Task: estimate the PET-MAD-S 1.6 (machine-learned potential) result for HfTiIr2Si4 [Pm].
Answer: ΔHf -0.52 eV per atom

Task: estimate the PBE+D3(BJ) result for CuGa5Se8 [P-42m] (remark: doubtful: it includes the strain energy of another functional's geometry).
Answer: ΔHf -0.54 eV per atom

Q: What does PBEsol give for Zn2HfSnO6 [R3]?
A: The ΔHf is -2.13 eV per atom.

Task: estimate the PBE result for LiMg7 [P-6m2] (remark: doubtful: it includes the strain energy of another functional's geometry).
Answer: ΔHf -0.01 eV per atom

Q: What does PBE+U give for Ba2VFeO5 [Cc]?
A: The ΔHf is -2.59 eV per atom.

Task: estimate the PBE result for spinel MgGa2O4 [Fd-3m].
Answer: ΔHf -2.11 eV per atom

Task: estimate the PBEsol result for Na3NbSe4 [I-43m] (remark: doubtful: it includes the strain energy of another functional's geometry).
Answer: ΔHf -0.92 eV per atom

Task: estimate the SevenNet-l3i5 (machine-learned potential) result for MgZnO2 [R3m].
Answer: ΔHf -2.02 eV per atom

Task: estimate the PET-OMat-S (machine-learned potential) result for Pt3Ni3Si2 [Pmmm].
Answer: ΔHf -0.41 eV per atom

Q: What does r2SCAN give for zirconium titanate (ZrTiO4) [P-4m2]?
A: The ΔHf is -3.45 eV per atom.
In the lab, ZrTiO4 (orthorhombic alpha-PbO2 type, disordered, Pbcn) shows a formation enthalpy of -2015 kJ/mol (powder, 298 K, oxide-melt solution calorimetry with tabulated oxide enthalpies).

Q: What does PBEsol give for NbRuCoNi [Pmmm]?
A: The ΔHf is -0.22 eV per atom.

Task: estimate the SevenNet-l3i5 (machine-learned potential) result for M-yttrium tantalate.
Answer: ΔHf -3.25 eV per atom
Experiment gives it a formation enthalpy of -2067 kJ/mol (powder, 298 K, oxide melt solution calorimetry).

Q: What does SCAN give for LuAl3O6 [R3]?
A: The ΔHf is -3.46 eV per atom.

Q: What does PBEsol give for Sr2SnTiO6 [Fm-3m]?
A: The ΔHf is -2.78 eV per atom.

Q: What does SevenNet-0 (machine-learned potential) give for TiSi3Ge4 [P-43m]?
A: The ΔHf is 0.16 eV per atom.

Q: What does PBE+D3(BJ) give for InGaTe2 [P-6m2]?
A: The ΔHf is -0.27 eV per atom.